Simulation summary

Crystal, Space group, Functional, Result, experimental value
trigonal As, #164, r2SCAN+rVV10, mean atomic volume 25.1 Å³ per atom, As (R-3m): volume = 21.53 Å³/atom (diffraction)
TaPt2, Cmcm, DFT (PBE), elastic shear modulus 78.4 GPa; tensile modulus 213 GPa, -
orthorhombic LiPaO3, #71, DFT (r2SCAN), mean atomic volume 12.0 Å³ per atom, -
tetragonal Mn2NiCu2, #139, DFT (r2SCAN), net magnetic moment μ 1.76 Bohr magnetons per atom, -
cubic Rb2NaIrO6, #225, DFT (r2SCAN), computed minimum vertical gap between the valence and conduction bands 0.58 eV, -
tetragonal BaCa2F6, #139, hybrid DFT (HSE06), computed minimum vertical gap between the valence and conduction bands 8.52 eV, -
Dy2Pd4PbBi, P4/mmm, DFT (r2SCAN), E_form -0.77 eV per atom, -
Ti6Co16Si7, Fm-3m, DFT (r2SCAN), "largest local moment 1.14 μ_B; spontaneous magnetization 0.00 T; magnitude of the spin polarisation P at the Fermi energy 0.0 %; lowest energy among non-FM spin configurations, referenced to FM -23 meV per magnetic atom", -
orthorhombic VO, #63, DFT (r2SCAN), mean atomic volume 9.7 Å³ per atom, VO (Fm-3m): volume = 8.57 Å³/atom (diffraction)
orthorhombic BeBrF, #36, r2SCAN+rVV10, E_form -2.32 eV per atom, -
MnCr5S8, I-4m2, DFT (r2SCAN), computed minimum vertical gap between the valence and conduction bands 0.52 eV, -
rhombohedral MgHfO3, #161, vdW-DF-cx, volumetric mass density 7.30 g/cm3; signed distance to the hull of all other phases (positive above) 40 meV per atom, -